Relaxed structures from a DFT study of Ga on Mo's site in MoTe2 (P63/mmc)

They can include metastable forms and reference structures, such as a clean host or a free molecule. Learned potentials proposed many of the starting structures, and made any amorphous part.

A periodic cell (GaMo37Te76, charge -3), relaxed in r2SCAN+rVV10:
114
Lattice="-12.3977 -9.2029 0 -14.1688 6.1353 0 -7.0844 0 -14.1809" pbc="T T T"
Te -28.255 -2.089 -12.467
Te -10.682 -2.098 -12.468
Te -21.247 -1.972 -12.473
Te -17.695 -1.985 -12.473
Te -15.923 1.016 -12.459
Te -12.44 0.983 -12.475
Te -17.641 4.045 -12.47
Te -17.597 -8.246 -12.374
Te -26.525 -5.14 -12.412
Te -22.978 -5.134 -12.411
Te -15.954 -5.138 -12.411
Te -19.469 -4.999 -12.375
Te -24.741 -2.06 -12.432
Te -14.182 -2.069 -12.405
Te -8.947 0.947 -12.383
Te -26.578 0.98 -12.431
Te -19.465 1.046 -12.409
Te -23.031 1.051 -12.427
Te -21.242 4.11 -12.414
Ga -19.468 -7.152 -10.631
Mo -15.752 -7.198 -10.634
Mo -28.315 -4.108 -10.636
Mo -24.747 -4.1 -10.636
Mo -14.176 -4.133 -10.633
Mo -21.295 -3.927 -10.636
Mo -17.636 -3.932 -10.633
Mo -8.953 -1.171 -10.637
Mo -26.52 -1.079 -10.636
Mo -22.988 -0.986 -10.636
Mo -19.467 -1.026 -10.635
Mo -15.962 -0.986 -10.636
Mo -12.392 -1.029 -10.634
Mo -24.842 2.031 -10.634
Mo -17.639 2.043 -10.636
Mo -14.169 1.985 -10.636
Mo -10.782 2.006 -10.637
Mo -21.257 2.066 -10.636
Mo -19.363 4.97 -10.635
Te -17.592 -8.25 -8.891
Te -22.976 -5.135 -8.862
Te -15.953 -5.139 -8.856
Te -19.467 -4.993 -8.887
Te -14.183 -2.068 -8.863
Te -19.465 1.044 -8.863
Te -8.942 0.95 -8.897
Te -21.243 4.11 -8.857
Te -14.127 4.064 -8.861
Te -12.407 -5.159 -8.839
Te -28.253 -2.09 -8.804
Te -24.741 -2.06 -8.839
Te -10.68 -2.097 -8.8
Te -21.247 -1.974 -8.8
Te -17.694 -1.983 -8.795
Te -15.922 1.017 -8.813
Te -12.439 0.984 -8.796
Te -23.03 1.051 -8.843
Te -17.64 4.045 -8.8
Te -19.479 -7.157 -5.359
Te -21.256 -4.084 -5.351
Te -17.706 -4.088 -5.353
Te -8.857 -1.025 -5.354
Te -5.308 -1.023 -5.351
Te -10.627 2.048 -5.354
Te -15.933 -7.158 -5.348
Te -12.395 -7.158 -5.326
Te -24.797 -4.086 -5.34
Te -14.166 -4.092 -5.339
Te -10.63 -4.095 -5.335
Te -23.029 -1.021 -5.334
Te -19.483 -1.02 -5.342
Te -15.934 -1.021 -5.339
Te -12.4 -1.026 -5.341
Te -21.257 2.042 -5.342
Te -17.712 2.045 -5.339
Te -14.17 2.053 -5.338
Te -15.935 5.114 -5.336
Mo -19.479 -5.107 -3.558
Mo -8.856 1.022 -3.559
Mo -5.309 1.024 -3.554
Mo -14.173 -8.18 -3.535
Mo -23.026 -5.111 -3.545
Mo -15.939 -5.112 -3.545
Mo -12.398 -5.108 -3.532
Mo -8.857 -5.113 -3.538
Mo -24.79 -2.047 -3.531
Mo -21.254 -2.042 -3.543
Mo -17.709 -2.046 -3.547
Mo -14.168 -2.047 -3.539
Mo -10.624 -2.045 -3.545
Mo -7.084 -2.044 -3.55
Mo -19.483 1.023 -3.543
Mo -15.939 1.026 -3.542
Mo -12.396 1.025 -3.548
Mo -17.711 4.092 -3.543
Mo -14.165 4.094 -3.537
Te -21.247 -4.094 -1.752
Te -8.851 -1.018 -1.754
Te -5.316 -1.019 -1.751
Te -10.622 2.042 -1.755
Te -7.084 2.049 -1.763
Te -15.945 -7.156 -1.743
Te -12.398 -7.158 -1.732
Te -24.79 -4.092 -1.732
Te -17.712 -4.093 -1.748
Te -14.171 -4.091 -1.735
Te -10.627 -4.086 -1.735
Te -7.084 -4.087 -1.745
Te -23.021 -1.024 -1.732
Te -19.478 -1.024 -1.747
Te -15.942 -1.022 -1.746
Te -12.395 -1.019 -1.747
Te -17.712 2.046 -1.746
Te -14.165 2.045 -1.741
Te -15.942 5.113 -1.735

A periodic cell (GaMo17Te36, net moment 1 μB), relaxed in HSE06 with forces of up to 0.11 eV/Å left:
54
Lattice="10.6266 0 0 5.3133 9.2029 0 0 0 14.1809" pbc="T T T"
Te 1.906 0.891 1.738
Te 5.355 0.992 1.671
Te 10.581 4.285 1.73
Te 8.911 7.201 1.68
Te 12.396 7.22 1.683
Te 3.509 4.07 1.832
Te 7.092 4.077 1.795
Te 5.309 7.152 1.784
Te 8.889 1.038 2.005
Mo 3.698 1.938 3.537
Ga 11.039 2.303 3.484
Mo 5.33 5.116 3.547
Mo 8.798 5.29 3.534
Mo 12.384 5.302 3.535
Mo 7.182 8.044 3.535
Mo 10.661 8.211 3.548
Mo 6.92 2.022 3.576
Mo 14.098 8.04 3.576
Te 8.786 0.977 5.248
Te 3.5 4.066 5.245
Te 1.848 0.908 5.288
Te 7.096 4.097 5.308
Te 10.567 4.223 5.295
Te 5.328 7.143 5.321
Te 5.31 0.984 5.438
Te 8.899 7.192 5.398
Te 12.367 7.181 5.425
Te 3.545 2.048 8.861
Te 7.093 2.048 8.86
Te 10.633 2.049 8.863
Te 5.314 5.112 8.861
Te 8.858 5.114 8.863
Te 12.402 5.113 8.86
Te 7.086 8.182 8.863
Te 10.632 8.185 8.87
Te 14.176 8.186 8.859
Mo 1.781 1.028 10.634
Mo 5.324 1.036 10.633
Mo 8.866 1.03 10.631
Mo 3.548 4.095 10.633
Mo 7.092 4.095 10.633
Mo 10.635 4.099 10.635
Mo 5.32 7.163 10.633
Mo 8.861 7.162 10.633
Mo 12.413 7.163 10.631
Te 3.547 2.048 12.407
Te 7.095 2.047 12.405
Te 10.631 2.047 12.405
Te 5.315 5.112 12.405
Te 8.856 5.114 12.404
Te 12.404 5.116 12.405
Te 7.086 8.18 12.404
Te 10.635 8.183 12.396
Te 14.176 8.187 12.404

A periodic cell (GaMo17Te36, charge -1, net moment 2 μB), relaxed in HSE06:
54
Lattice="10.6266 0 0 5.3133 9.2029 0 0 0 14.1809" pbc="T T T"
Te 5.334 0.989 1.666
Te 8.891 7.187 1.683
Te 12.38 7.202 1.674
Te 1.865 0.947 1.786
Te 8.792 0.981 1.812
Te 3.499 4.065 1.84
Te 7.098 4.078 1.793
Te 10.607 4.219 1.787
Te 5.309 7.162 1.782
Mo 3.711 1.932 3.54
Mo 6.934 1.999 3.542
Ga 10.69 2.105 3.549
Mo 5.329 5.12 3.541
Mo 8.808 5.282 3.542
Mo 12.384 5.32 3.541
Mo 7.186 8.056 3.539
Mo 14.08 8.068 3.543
Mo 10.646 8.203 3.541
Te 3.499 4.065 5.241
Te 1.862 0.946 5.289
Te 8.784 0.978 5.282
Te 7.098 4.078 5.289
Te 10.606 4.222 5.3
Te 5.311 7.162 5.3
Te 5.333 0.987 5.417
Te 8.89 7.188 5.398
Te 12.378 7.2 5.409
Te 3.539 2.044 8.857
Te 7.085 2.044 8.857
Te 10.625 2.045 8.863
Te 5.309 5.11 8.863
Te 8.853 5.111 8.856
Te 12.396 5.11 8.855
Te 7.08 8.179 8.857
Te 10.625 8.181 8.871
Te 14.169 8.182 8.855
Mo 1.78 1.022 10.632
Mo 5.316 1.036 10.634
Mo 8.854 1.023 10.632
Mo 3.539 4.089 10.632
Mo 7.09 4.09 10.632
Mo 10.629 4.101 10.632
Mo 5.315 7.164 10.633
Mo 8.85 7.156 10.632
Mo 12.41 7.156 10.631
Te 3.538 2.044 12.41
Te 7.087 2.043 12.409
Te 10.625 2.044 12.401
Te 5.31 5.109 12.402
Te 8.852 5.11 12.408
Te 12.396 5.11 12.408
Te 7.081 8.179 12.408
Te 10.627 8.178 12.394
Te 14.169 8.181 12.408

A periodic cell (GaMo17Te36, charge -2, net moment 1 μB), relaxed in HSE06 with forces of up to 0.13 eV/Å left:
54
Lattice="10.6266 0 0 5.3133 9.2029 0 0 0 14.1809" pbc="T T T"
Te 5.317 0.985 1.639
Te 12.366 7.197 1.648
Te 8.894 7.194 1.682
Te 1.838 0.947 1.799
Te 8.784 0.98 1.767
Te 3.467 4.049 1.846
Te 7.095 4.09 1.799
Te 10.594 4.206 1.788
Te 5.317 7.152 1.792
Mo 3.704 1.903 3.542
Mo 6.905 1.97 3.515
Ga 10.709 2.117 3.545
Mo 5.297 5.1 3.533
Mo 8.831 5.285 3.539
Mo 12.351 5.326 3.539
Mo 7.198 8.072 3.542
Mo 14.036 8.064 3.519
Mo 10.657 8.215 3.533
Te 8.828 1.005 5.208
Te 3.471 4.053 5.231
Te 1.865 0.943 5.307
Te 7.093 4.08 5.258
Te 10.604 4.224 5.31
Te 5.306 7.154 5.271
Te 5.343 0.987 5.421
Te 8.9 7.194 5.394
Te 12.377 7.211 5.411
Te 3.54 2.044 8.847
Te 7.089 2.043 8.849
Te 8.851 5.111 8.846
Te 12.395 5.111 8.846
Te 7.079 8.178 8.846
Te 14.171 8.186 8.846
Te 10.625 2.045 8.857
Te 5.308 5.109 8.854
Te 10.625 8.182 8.865
Mo 1.782 1.019 10.623
Mo 5.318 1.038 10.629
Mo 8.853 1.022 10.629
Mo 3.536 4.088 10.626
Mo 7.09 4.089 10.625
Mo 10.627 4.105 10.626
Mo 5.314 7.165 10.626
Mo 8.847 7.155 10.625
Mo 12.412 7.156 10.625
Te 3.536 2.042 12.406
Te 7.089 2.044 12.409
Te 10.627 2.045 12.395
Te 5.308 5.109 12.397
Te 8.851 5.111 12.404
Te 12.395 5.111 12.405
Te 7.08 8.18 12.404
Te 10.625 8.177 12.388
Te 14.17 8.182 12.407

A periodic cell (GaMo17Te36, charge -3), relaxed in HSE06:
54
Lattice="10.6266 0 0 5.3133 9.2029 0 0 0 14.1809" pbc="T T T"
Te 5.351 0.98 1.668
Te 8.92 7.186 1.7
Te 12.397 7.195 1.673
Te 1.851 0.938 1.805
Te 8.818 0.975 1.812
Te 7.117 4.084 1.816
Te 10.617 4.188 1.797
Te 5.338 7.148 1.812
Te 3.499 4.047 1.857
Mo 6.942 1.975 3.544
Mo 14.068 8.057 3.549
Mo 3.728 1.897 3.553
Ga 10.705 2.091 3.551
Mo 5.326 5.099 3.551
Mo 8.86 5.28 3.553
Mo 12.378 5.322 3.552
Mo 7.231 8.067 3.554
Mo 10.675 8.197 3.551
Te 3.5 4.049 5.247
Te 1.861 0.937 5.31
Te 8.831 0.981 5.263
Te 7.117 4.079 5.28
Te 10.619 4.189 5.311
Te 5.336 7.148 5.293
Te 5.362 0.981 5.431
Te 8.923 7.185 5.404
Te 12.398 7.197 5.428
Te 3.538 2.044 8.857
Te 7.089 2.043 8.858
Te 10.625 2.046 8.872
Te 5.309 5.11 8.868
Te 8.854 5.111 8.858
Te 12.394 5.11 8.857
Te 7.08 8.179 8.856
Te 10.625 8.181 8.879
Te 14.17 8.185 8.856
Mo 1.784 1.016 10.638
Mo 5.316 1.04 10.641
Mo 8.848 1.019 10.641
Mo 3.534 4.086 10.64
Mo 7.093 4.087 10.64
Mo 10.627 4.108 10.642
Mo 5.314 7.168 10.641
Mo 8.844 7.154 10.64
Mo 12.413 7.154 10.64
Te 3.536 2.042 12.425
Te 7.089 2.043 12.426
Te 10.626 2.044 12.409
Te 5.31 5.11 12.412
Te 8.851 5.111 12.423
Te 12.396 5.11 12.423
Te 7.082 8.181 12.424
Te 10.626 8.178 12.402
Te 14.17 8.184 12.424

A periodic cell (GaMo17Te36, charge +1, net moment 2 μB), relaxed in HSE06:
54
Lattice="10.6266 0 0 5.3133 9.2029 0 0 0 14.1809" pbc="T T T"
Te 5.312 0.989 1.647
Te 1.854 0.867 1.736
Te 10.539 4.252 1.729
Te 8.917 7.2 1.718
Te 12.37 7.18 1.655
Te 3.505 4.067 1.819
Te 7.069 4.101 1.774
Te 5.314 7.127 1.769
Te 8.911 1.054 2.136
Mo 3.671 1.939 3.546
Mo 6.844 2.053 3.545
Ga 11.508 2.564 3.544
Mo 5.303 5.102 3.545
Mo 8.796 5.253 3.545
Mo 12.376 5.273 3.545
Mo 14.065 7.964 3.547
Mo 7.158 8.056 3.545
Mo 10.693 8.225 3.545
Te 8.909 1.055 4.958
Te 3.505 4.067 5.272
Te 7.069 4.101 5.317
Te 5.316 7.126 5.323
Te 1.855 0.866 5.354
Te 5.312 0.988 5.443
Te 10.539 4.249 5.361
Te 8.918 7.198 5.373
Te 12.37 7.177 5.436
Te 3.537 2.044 8.865
Te 7.087 2.042 8.864
Te 10.62 2.042 8.863
Te 5.305 5.107 8.862
Te 8.847 5.11 8.867
Te 12.395 5.108 8.863
Te 7.076 8.174 8.867
Te 10.625 8.182 8.872
Te 14.168 8.184 8.862
Mo 1.769 1.025 10.634
Mo 5.316 1.031 10.635
Mo 8.859 1.026 10.634
Mo 3.541 4.091 10.634
Mo 7.081 4.09 10.634
Mo 10.626 4.091 10.634
Mo 5.311 7.156 10.634
Mo 8.854 7.159 10.634
Mo 12.405 7.159 10.633
Te 3.536 2.044 12.405
Te 7.088 2.042 12.407
Te 10.62 2.042 12.405
Te 5.305 5.107 12.407
Te 8.846 5.109 12.402
Te 12.395 5.109 12.403
Te 7.077 8.174 12.401
Te 10.626 8.178 12.396
Te 14.167 8.183 12.405

A periodic cell (GaMo17Te36, net moment 1 μB), relaxed in HSE06:
54
Lattice="10.6266 0 0 5.3133 9.2029 0 0 0 14.1809" pbc="T T T"
Te 1.843 0.867 1.734
Te 5.298 0.987 1.669
Te 10.531 4.241 1.726
Te 8.896 7.186 1.705
Te 12.356 7.171 1.679
Te 3.524 4.082 1.84
Te 7.074 4.095 1.765
Te 5.314 7.134 1.76
Te 8.94 1.064 2.139
Mo 3.648 1.933 3.545
Mo 6.872 2.063 3.545
Ga 11.569 2.598 3.545
Mo 5.355 5.132 3.545
Mo 8.784 5.252 3.546
Mo 12.348 5.257 3.545
Mo 7.16 8.04 3.545
Mo 14.09 7.98 3.546
Mo 10.65 8.205 3.545
Te 8.937 1.067 4.954
Te 3.524 4.082 5.25
Te 7.075 4.095 5.325
Te 5.314 7.133 5.331
Te 1.844 0.865 5.355
Te 5.296 0.986 5.421
Te 10.533 4.239 5.365
Te 8.896 7.185 5.386
Te 12.357 7.17 5.412
Te 3.536 2.044 8.863
Te 7.085 2.041 8.863
Te 10.62 2.042 8.862
Te 5.304 5.107 8.86
Te 8.846 5.109 8.866
Te 12.393 5.108 8.861
Te 7.075 8.174 8.865
Te 10.623 8.18 8.869
Te 14.166 8.183 8.862
Mo 1.769 1.024 10.634
Mo 5.314 1.029 10.636
Mo 8.858 1.025 10.634
Mo 3.539 4.09 10.634
Mo 7.08 4.09 10.634
Mo 10.626 4.091 10.634
Mo 5.31 7.156 10.634
Mo 8.853 7.158 10.634
Mo 12.402 7.157 10.633
Te 3.535 2.043 12.408
Te 7.086 2.041 12.407
Te 10.62 2.042 12.406
Te 5.304 5.106 12.408
Te 8.846 5.108 12.403
Te 12.394 5.109 12.406
Te 7.076 8.174 12.403
Te 10.624 8.177 12.399
Te 14.166 8.182 12.405

A periodic cell (GaMo17Te36, net moment 3 μB), relaxed in DD-RSH-CAM with forces of up to 0.14 eV/Å left:
54
Lattice="10.6266 0 0 5.3133 9.2029 0 0 0 14.1809" pbc="T T T"
Te 1.908 0.888 1.728
Te 5.356 0.992 1.661
Te 10.579 4.289 1.719
Te 8.91 7.201 1.673
Te 12.395 7.222 1.673
Te 3.507 4.07 1.833
Te 7.092 4.075 1.789
Te 5.307 7.153 1.778
Te 8.888 1.036 1.99
Mo 3.7 1.932 3.537
Ga 11.037 2.302 3.485
Mo 5.334 5.119 3.547
Mo 8.798 5.291 3.535
Mo 12.38 5.308 3.535
Mo 7.184 8.043 3.535
Mo 10.661 8.211 3.548
Mo 6.922 2.019 3.575
Mo 14.097 8.042 3.576
Te 3.499 4.066 5.246
Te 1.852 0.905 5.3
Te 8.788 0.977 5.255
Te 7.096 4.095 5.314
Te 10.566 4.229 5.307
Te 5.325 7.144 5.327
Te 5.312 0.983 5.449
Te 8.898 7.191 5.406
Te 12.367 7.183 5.435
Te 3.545 2.048 8.857
Te 7.093 2.048 8.855
Te 10.632 2.049 8.859
Te 5.314 5.112 8.857
Te 8.858 5.114 8.859
Te 12.402 5.113 8.856
Te 7.085 8.181 8.859
Te 10.631 8.185 8.866
Te 14.176 8.187 8.854
Mo 1.781 1.028 10.634
Mo 5.324 1.037 10.633
Mo 8.866 1.03 10.631
Mo 3.548 4.095 10.633
Mo 7.092 4.095 10.633
Mo 10.636 4.099 10.635
Mo 5.32 7.162 10.633
Mo 8.86 7.162 10.633
Mo 12.414 7.163 10.631
Te 3.546 2.048 12.411
Te 7.095 2.046 12.41
Te 10.63 2.047 12.409
Te 5.315 5.112 12.409
Te 8.855 5.113 12.408
Te 12.404 5.115 12.409
Te 7.085 8.18 12.408
Te 10.634 8.183 12.399
Te 14.176 8.187 12.409

A periodic cell (GaMo17Te36, charge -2, net moment 1 μB), relaxed in DD-RSH-CAM with forces of up to 0.13 eV/Å left:
54
Lattice="10.6266 0 0 5.3133 9.2029 0 0 0 14.1809" pbc="T T T"
Te 5.319 0.984 1.633
Te 12.366 7.198 1.641
Te 8.893 7.194 1.674
Te 1.841 0.944 1.787
Te 8.787 0.982 1.758
Te 3.467 4.048 1.844
Te 7.094 4.09 1.793
Te 10.593 4.211 1.776
Te 5.317 7.153 1.787
Mo 3.703 1.9 3.542
Mo 6.907 1.967 3.516
Ga 10.712 2.118 3.545
Mo 5.298 5.101 3.533
Mo 8.83 5.286 3.539
Mo 12.348 5.327 3.538
Mo 7.2 8.072 3.542
Mo 14.034 8.067 3.52
Mo 10.656 8.214 3.533
Te 8.829 1.005 5.221
Te 3.471 4.053 5.232
Te 1.867 0.94 5.317
Te 7.093 4.079 5.263
Te 10.603 4.228 5.321
Te 5.306 7.155 5.277
Te 5.344 0.986 5.427
Te 8.899 7.193 5.402
Te 12.377 7.212 5.418
Te 3.54 2.043 8.843
Te 7.089 2.043 8.845
Te 5.308 5.109 8.85
Te 8.851 5.11 8.842
Te 12.395 5.11 8.842
Te 7.078 8.178 8.842
Te 14.171 8.186 8.842
Te 10.625 2.045 8.853
Te 10.625 8.182 8.862
Mo 1.782 1.019 10.623
Mo 5.318 1.038 10.629
Mo 8.853 1.022 10.629
Mo 3.536 4.088 10.626
Mo 7.09 4.089 10.625
Mo 10.627 4.105 10.626
Mo 5.314 7.165 10.626
Mo 8.846 7.155 10.625
Mo 12.412 7.156 10.625
Te 3.535 2.042 12.41
Te 7.09 2.044 12.414
Te 10.627 2.045 12.399
Te 5.308 5.108 12.401
Te 8.851 5.11 12.408
Te 12.395 5.11 12.409
Te 7.08 8.18 12.409
Te 10.625 8.176 12.391
Te 14.17 8.182 12.411

A periodic cell (GaMo17Te36, charge -3), relaxed in DD-RSH-CAM:
54
Lattice="10.6266 0 0 5.3133 9.2029 0 0 0 14.1809" pbc="T T T"
Te 5.346 0.992 1.683
Te 12.404 7.185 1.696
Te 1.861 0.947 1.801
Te 8.803 0.969 1.82
Te 3.514 4.055 1.843
Te 7.109 4.094 1.793
Te 10.628 4.196 1.788
Te 5.343 7.136 1.791
Te 8.906 7.175 1.751
Mo 6.948 2.024 3.544
Mo 14.116 8.04 3.55
Mo 3.704 1.933 3.556
Ga 10.706 2.098 3.55
Mo 5.333 5.102 3.552
Mo 8.854 5.215 3.553
Mo 12.391 5.276 3.552
Mo 7.172 8.088 3.555
Mo 10.678 8.202 3.551
Te 1.873 0.943 5.317
Te 8.818 0.976 5.255
Te 3.514 4.059 5.263
Te 7.109 4.09 5.303
Te 10.63 4.194 5.322
Te 5.34 7.135 5.318
Te 5.357 0.992 5.418
Te 8.909 7.175 5.355
Te 12.406 7.186 5.407
Te 7.08 8.176 8.85
Te 14.169 8.185 8.85
Te 3.538 2.043 8.852
Te 7.089 2.042 8.854
Te 10.625 2.046 8.868
Te 5.309 5.11 8.862
Te 8.853 5.111 8.852
Te 12.394 5.109 8.851
Te 10.625 8.181 8.875
Mo 1.786 1.015 10.637
Mo 5.316 1.042 10.642
Mo 8.849 1.02 10.641
Mo 3.533 4.086 10.64
Mo 7.093 4.087 10.639
Mo 10.627 4.11 10.642
Mo 5.315 7.168 10.64
Mo 8.843 7.153 10.639
Mo 12.415 7.152 10.638
Te 3.535 2.042 12.428
Te 7.089 2.043 12.431
Te 10.626 2.044 12.411
Te 5.309 5.109 12.417
Te 8.849 5.112 12.428
Te 12.396 5.11 12.428
Te 7.082 8.18 12.428
Te 10.626 8.178 12.405
Te 14.168 8.184 12.427

A periodic cell (GaMo17Te36, charge -3), relaxed in DD-RSH-CAM:
54
Lattice="10.6266 0 0 5.3133 9.2029 0 0 0 14.1809" pbc="T T T"
Te 5.352 0.979 1.661
Te 8.921 7.187 1.688
Te 12.396 7.197 1.666
Te 1.854 0.934 1.792
Te 8.818 0.974 1.803
Te 7.118 4.083 1.813
Te 10.615 4.193 1.786
Te 5.338 7.149 1.809
Te 3.499 4.047 1.854
Mo 6.944 1.969 3.544
Mo 14.063 8.06 3.55
Mo 3.727 1.896 3.553
Ga 10.706 2.092 3.551
Mo 5.326 5.099 3.551
Mo 8.862 5.289 3.552
Mo 12.377 5.322 3.552
Mo 7.239 8.065 3.553
Mo 10.674 8.195 3.551
Te 1.862 0.934 5.319
Te 8.828 0.979 5.277
Te 3.5 4.049 5.251
Te 7.118 4.078 5.283
Te 10.617 4.194 5.322
Te 5.337 7.149 5.296
Te 5.362 0.98 5.438
Te 8.924 7.186 5.416
Te 12.397 7.197 5.435
Te 3.538 2.044 8.853
Te 7.089 2.043 8.854
Te 10.625 2.046 8.869
Te 5.309 5.11 8.864
Te 8.853 5.111 8.854
Te 12.394 5.109 8.852
Te 7.079 8.179 8.852
Te 10.625 8.181 8.876
Te 14.17 8.185 8.851
Mo 1.785 1.016 10.638
Mo 5.316 1.042 10.641
Mo 8.847 1.019 10.641
Mo 3.533 4.086 10.64
Mo 7.093 4.087 10.64
Mo 10.627 4.109 10.642
Mo 5.314 7.168 10.641
Mo 8.844 7.154 10.64
Mo 12.414 7.153 10.64
Te 3.535 2.042 12.429
Te 7.089 2.043 12.431
Te 10.626 2.044 12.412
Te 5.309 5.109 12.416
Te 8.851 5.11 12.427
Te 12.396 5.109 12.428
Te 7.081 8.181 12.428
Te 10.626 8.178 12.405
Te 14.169 8.184 12.428

A periodic cell (GaMo17Te36, charge -1), relaxed in DD-RSH-CAM:
54
Lattice="10.6266 0 0 5.3133 9.2029 0 0 0 14.1809" pbc="T T T"
Te 5.366 0.995 1.627
Te 12.4 7.232 1.625
Te 8.914 7.196 1.713
Te 1.88 0.938 1.782
Te 8.81 0.991 1.829
Te 3.433 4.027 1.84
Te 7.075 4.098 1.795
Te 10.617 4.241 1.784
Te 5.311 7.138 1.791
Mo 3.758 1.891 3.539
Mo 6.912 2.009 3.54
Mo 5.264 5.082 3.54
Mo 8.802 5.243 3.542
Mo 12.379 5.386 3.536
Mo 14.058 8.04 3.546
Mo 7.159 8.066 3.538
Mo 10.701 8.228 3.54
Ga 10.678 2.099 3.562
Te 3.431 4.027 5.236
Te 1.882 0.935 5.296
Te 8.796 0.982 5.275
Te 7.074 4.098 5.285
Te 10.612 4.248 5.305
Te 5.315 7.137 5.291
Te 8.913 7.198 5.367
Te 5.366 0.994 5.454
Te 12.395 7.222 5.456
Te 14.173 8.185 8.849
Te 3.54 2.042 8.852
Te 7.088 2.045 8.853
Te 10.627 2.045 8.858
Te 5.306 5.108 8.858
Te 8.851 5.111 8.85
Te 12.394 5.11 8.851
Te 7.08 8.176 8.852
Te 10.624 8.182 8.87
Mo 1.781 1.019 10.631
Mo 5.318 1.038 10.634
Mo 8.857 1.024 10.631
Mo 3.537 4.088 10.632
Mo 7.088 4.091 10.632
Mo 10.627 4.103 10.633
Mo 5.314 7.162 10.632
Mo 8.849 7.155 10.632
Mo 12.413 7.158 10.63
Te 3.537 2.042 12.414
Te 7.091 2.045 12.414
Te 10.627 2.045 12.405
Te 5.306 5.108 12.407
Te 8.85 5.11 12.412
Te 12.395 5.112 12.411
Te 7.08 8.177 12.414
Te 10.627 8.177 12.394
Te 14.172 8.184 12.412

A periodic cell (GaMo17Te36, charge -1, net moment 2 μB), relaxed in DD-RSH-CAM with forces of up to 0.23 eV/Å left:
54
Lattice="10.6266 0 0 5.3133 9.2029 0 0 0 14.1809" pbc="T T T"
Te 5.343 0.994 1.649
Te 8.897 7.186 1.687
Te 12.387 7.208 1.652
Te 1.859 0.955 1.773
Te 8.783 0.978 1.804
Te 3.49 4.059 1.845
Te 7.092 4.082 1.78
Te 10.618 4.208 1.774
Te 5.306 7.159 1.774
Mo 3.721 1.909 3.538
Mo 6.924 2.002 3.542
Mo 5.334 5.124 3.54
Mo 8.821 5.268 3.541
Mo 12.372 5.346 3.539
Mo 7.189 8.07 3.538
Mo 14.064 8.062 3.544
Mo 10.681 8.22 3.54
Ga 10.652 2.082 3.559
Te 3.489 4.058 5.233
Te 1.86 0.952 5.305
Te 8.77 0.972 5.298
Te 7.091 4.083 5.301
Te 10.616 4.215 5.314
Te 5.307 7.158 5.308
Te 5.341 0.993 5.431
Te 8.898 7.188 5.392
Te 12.384 7.204 5.429
Te 3.54 2.044 8.852
Te 7.088 2.046 8.853
Te 10.627 2.046 8.857
Te 5.308 5.109 8.857
Te 8.852 5.111 8.85
Te 12.396 5.11 8.851
Te 7.08 8.178 8.851
Te 10.624 8.182 8.87
Te 14.172 8.184 8.851
Mo 1.781 1.02 10.632
Mo 5.317 1.038 10.634
Mo 8.856 1.024 10.631
Mo 3.539 4.088 10.632
Mo 7.089 4.091 10.632
Mo 10.627 4.102 10.632
Mo 5.316 7.162 10.633
Mo 8.847 7.154 10.632
Mo 12.412 7.157 10.631
Te 3.538 2.043 12.414
Te 7.091 2.045 12.413
Te 10.627 2.045 12.406
Te 5.309 5.108 12.408
Te 8.852 5.11 12.413
Te 12.397 5.111 12.411
Te 7.081 8.178 12.414
Te 10.626 8.177 12.394
Te 14.172 8.183 12.411

A periodic cell (GaMo17Te36, charge +1, net moment 2 μB), relaxed in DD-RSH-CAM:
54
Lattice="10.6266 0 0 5.3133 9.2029 0 0 0 14.1809" pbc="T T T"
Te 5.315 0.989 1.639
Te 12.372 7.182 1.648
Te 1.856 0.864 1.722
Te 10.536 4.257 1.715
Te 8.919 7.201 1.713
Te 3.504 4.066 1.818
Te 7.069 4.1 1.768
Te 5.314 7.127 1.763
Te 8.907 1.053 2.12
Mo 3.672 1.933 3.546
Mo 6.847 2.053 3.545
Ga 11.502 2.561 3.544
Mo 5.305 5.103 3.545
Mo 8.796 5.253 3.545
Mo 12.372 5.276 3.545
Mo 14.069 7.968 3.547
Mo 7.156 8.057 3.545
Mo 10.693 8.226 3.545
Te 8.905 1.054 4.973
Te 3.503 4.066 5.272
Te 7.07 4.099 5.322
Te 5.315 7.126 5.329
Te 1.857 0.863 5.368
Te 10.537 4.254 5.375
Te 8.919 7.199 5.377
Te 12.371 7.18 5.443
Te 5.315 0.987 5.451
Te 3.537 2.045 8.861
Te 7.087 2.042 8.859
Te 10.619 2.042 8.858
Te 5.305 5.107 8.857
Te 8.846 5.11 8.863
Te 12.395 5.108 8.859
Te 7.075 8.174 8.863
Te 10.625 8.182 8.869
Te 14.168 8.185 8.857
Mo 1.769 1.025 10.634
Mo 5.317 1.032 10.635
Mo 8.859 1.026 10.634
Mo 3.541 4.091 10.634
Mo 7.081 4.09 10.635
Mo 10.627 4.091 10.634
Mo 5.31 7.156 10.634
Mo 8.854 7.159 10.634
Mo 12.406 7.159 10.633
Te 3.536 2.044 12.409
Te 7.088 2.042 12.412
Te 10.62 2.041 12.41
Te 5.305 5.106 12.411
Te 8.846 5.108 12.406
Te 12.395 5.109 12.408
Te 7.077 8.173 12.405
Te 10.627 8.178 12.399
Te 14.167 8.183 12.409
